SrPO3F (P21/c): theory against experiment

### Highest zone-center phonon (calculated without LO-TO splitting)
| source | value | notes |
|---|---|---|
| expt. | 1192 cm⁻¹ | powder, ATR infrared spectroscopy |
| DFT-r2SCAN | 1199 cm⁻¹ | calculated |
| DFT-HSE06 | 1213 cm⁻¹ | calculated |
| DFT-PBEsol | 1171 cm⁻¹ | calculated |
| SevenNet-0 (machine-learned potential) | 1139 cm⁻¹ | calculated |